Computed values

DFT-HSE06 gives lime (CaO) a lattice constant a of 4.795 Å. As measured, CaO (Fm-3m) has a = 4.799 Å (lime, cubic).
DFT (LDA) gives Fe3 P1 (I-4) a lattice constant a of 8.762 Å and a lattice constant c of 4.274 Å. Experiment gives it a = 9.108 Å (tetragonal).
vdW-DF-cx gives AuGa2 (Fm-3m) a lattice constant a of 6.116 Å. Experimentally, it has a = 6.08 Å (fluorite, 298 K).
r2SCAN+D3 predicts that SrIn2As2 (P63/mmc) has a lattice constant a of 4.227 Å and a lattice constant c of 18.110 Å. Experimentally, SrIn2As2 (P63/mmc) has a = 4.222, c = 18.11 Å (hexagonal EuIn2P2 type, single crystal, 200 K, single-crystal X-ray diffraction).
RPBE gives Zn3In2S6 (P3m1) a lattice constant a of 3.960 Å and a lattice constant c of 18.831 Å. In experiments on Zn3In2S6 (P3m1), a = 3.87, c = 18.9 Å (X-ray diffraction).
DFT-r2SCAN gives B1 Ni2 (I4/mcm) a lattice constant a of 4.932 Å. Experiment gives it a = 4.989, c = 4.246 Å (CuAl2 type, X-ray powder diffraction).
BLYP predicts that Ti2AlN (P63/mmc) has a lattice constant a of 3.037 Å and a lattice constant c of 13.683 Å. Measurements on it find a = 2.999, c = 13.65 Å.
DFT-PBEsol gives Na2 O7 Ti3 (P21/m) a lattice constant a of 8.550 Å, a lattice constant b of 3.783 Å, a lattice constant c of 9.105 Å and a cell angle β of 101.73 degrees.
DFT-PBEsol gives C15 NbCo2 a lattice constant a of 6.647 Å. When it is measured, a = 6.778 Å (293 K, X-ray powder diffraction with Si internal standard).
MS2 predicts that zinc blende AlSb has a lattice constant a of 6.184 Å. Experiment gives AlSb (F-43m) a = 6.136 Å (sphalerite, 298 K).
r2SCAN+rVV10 gives Sr2YTaO6 (P21/c) a lattice constant a of 5.791 Å, a lattice constant b of 5.866 Å, a lattice constant c of 10.042 Å and a cell angle β of 125.03 degrees.
PBE+D3 predicts that Rb4Ge(P2Se6)2 (Pca21) has a lattice constant a of 14.145 Å, a lattice constant b of 7.197 Å and a lattice constant c of 24.165 Å. Measurements on it find a = 14.188, b = 7.357, c = 24.291 Å (293 K, diffraction, on the paper's own axes).
PBE+D3 predicts that Eu1 O3 Ti1 (Pm-3m) has a lattice constant a of 3.899 Å. In experiments on it, a = 3.897 Å (perovskite type).
r2SCAN+D3 predicts that chalcopyrite CuGaTe2 has a lattice constant a of 5.995 Å and a lattice constant c of 11.945 Å. In the lab, it shows a = 5.99, c = 11.9 Å.
vdW-DF2 predicts that PbBrF (P4/nmm) has a lattice constant a of 4.300 Å and a lattice constant c of 8.031 Å. As measured, it has a = 4.188, c = 7.605 Å (tetragonal).
MS2 gives C15 LaPt2 a lattice constant a of 7.742 Å. When it is measured, a = 7.781 Å (diffraction).
DFT-r2SCAN gives CsCl-type LuIr a lattice constant a of 3.335 Å. In the lab, it shows a = 3.33 Å (CsCl type).
DFT (LDA) gives half-Heusler HfPtSn a lattice constant a of 6.262 Å. As measured, it has a = 6.31 Å (diffraction).
B3LYP predicts that Al2 Be1 O4 (Pnma) has a lattice constant a of 9.453 Å, a lattice constant b of 5.501 Å and a lattice constant c of 4.437 Å. Experiment gives it a = 9.404, b = 5.476, c = 4.427 Å (diffraction, on the paper's own axes).
DFT (LDA) predicts that orthoferrosilite (FeSiO3) (remark: it relaxed far from the starting structure) has a lattice constant a of 5.228 Å, a lattice constant b of 18.696 Å and a lattice constant c of 8.629 Å. Experimentally, FeSiO3 (Pbca) has a = 5.236 Å (293 K, powder X-ray diffraction, on the paper's own axes).
vdW-DF-cx predicts that orthorhombic Fe7C3 (Pnma) has a lattice constant a of 4.465 Å, a lattice constant b of 6.783 Å and a lattice constant c of 11.611 Å. In the lab, it shows a = 4.537, b = 6.892, c = 11.913 Å (diffraction, on the paper's own axes).
PBE0 predicts that mixed-valence perovskite CsAuCl3 has a lattice constant a of 7.667 Å and a lattice constant c of 11.198 Å. As measured, it has a = 7.49, c = 10.87 Å (tetragonal perovskite superlattice).
vdW-DF2 gives pyrochlore La2Hf2O7 (Fd-3m) a lattice constant a of 11.006 Å. When it is measured, a = 10.764 Å (pyrochlore, powder, calcined at 1300 °C, synchrotron XRD).
PBE0 predicts that ZnAl2O4 spinel (Fd-3m) has a lattice constant a of 8.079 Å. In experiments on it, a = 8.085 Å (gahnite, spinel, 299 K, X-ray diffraction).
LAK gives thenardite-type Cd2SiO4 a lattice constant a of 6.068 Å, a lattice constant b of 9.919 Å and a lattice constant c of 11.980 Å. In the lab, it shows a = 6.011 Å (single crystal, single-crystal X-ray diffraction, on the paper's own axes).
DFT-HSE06 gives K2Mo2O7 (P-1) a lattice constant a of 7.026 Å, a lattice constant b of 7.307 Å, a lattice constant c of 7.654 Å, a cell angle α of 81.43 degrees, a cell angle β of 69.43 degrees and a cell angle γ of 86.23 degrees.
vdW-DF3-opt2 predicts that L12 Fe3Pt (Pm-3m) has a lattice constant a of 3.704 Å. Experiment gives it a = 3.727 Å.
BEEF-vdW predicts that Cu1 La1 O1 Te1 (P4/nmm) has a lattice constant a of 4.213 Å and a lattice constant c of 9.518 Å. Measurements on it find a = 4.181, c = 9.344 Å.
BEEF-vdW gives Cl1 In1 S4 Sb2 (C2/m) a lattice constant a of 20.618 Å, a lattice constant b of 3.920 Å, a lattice constant c of 12.023 Å and a cell angle β of 119.29 degrees. Measurements on it find a = 19.877, b = 3.852, c = 11.484 Å (293 K, X-ray diffraction, on the paper's own axes).
DFT-PBE gives spinel ZnCr2Se4 a lattice constant a of 10.588 Å. As measured, it has a = 10.443 Å (cubic).
r2SCAN+rVV10 predicts that K1 S4 Si1 Yb1 (P21) has a lattice constant a of 6.351 Å, a lattice constant b of 6.565 Å, a lattice constant c of 8.435 Å and a cell angle β of 107.77 degrees. Experiment gives K1 S4 Si1 Yb1 (P21) a = 6.316, b = 6.557, c = 8.571 Å (single crystal, 298 K, single-crystal X-ray diffraction, on the paper's own axes).
B3LYP predicts that Ba1 I4 O12 Pd1 (P1) has a lattice constant a of 6.108 Å, a lattice constant b of 7.584 Å, a lattice constant c of 8.348 Å, a cell angle α of 105.39 degrees, a cell angle β of 95.97 degrees and a cell angle γ of 112.06 degrees.